Task: estimate the DFT-r2SCAN result for ordered Sc0.25In0.5Al0.25N (Cmmm, no. 65) (remark: without LO-TO splitting).
Answer: top optical phonon 668 cm⁻¹

Q: What does DD-RSH-CAM give for BiInK2Cl6 (R3, no. 146)?
A: The calculated smallest direct gap is 4.072 eV.

Q: What does SevenNet-l3i5 (machine-learned potential) give for W2MoSi2C5 (P3m1) (remark: without LO-TO splitting)?
A: The top optical phonon is 901 cm⁻¹.

Task: estimate the PET-OMat-S (machine-learned potential) result for delafossite AlAgO2 (R-3m, no. 166).
Answer: volume 11.4 Å³ per atom
When AlAgO2 (P63/mmc) is measured, the volume is 11.09 Å³/atom (diffraction).

Q: What does GFN1-xTB (tight binding) give for Ti3O (R-3c, no. 167) (remark: without LO-TO splitting)?
A: The top optical phonon is 307 cm⁻¹.

Q: What does LDA (VWN) give for Ta2WTi (Fm-3m)?
A: The density of states within about 0.2 eV of the Fermi level is 1.485 states/eV per atom and the mean Fermi velocity is 4.564 10⁵ m/s.

Q: What does optB88-vdW give for Ga2HgSc3 (P4/mmm, no. 123)?
A: The density of states within about 0.2 eV of the Fermi level is 0.653 states/eV per atom.

Task: estimate the DFT-PBEsol result for Pd2Ti2La (Fmmm, no. 69) (remark: doubtful: it relaxed to a cell whose proportions differ from the given one's by over 8%).
Answer: density of states within about 0.4 eV of the Fermi level 1.063 states/eV per atom and highest zone-centre vibration of the computed cell 291.3 cm⁻¹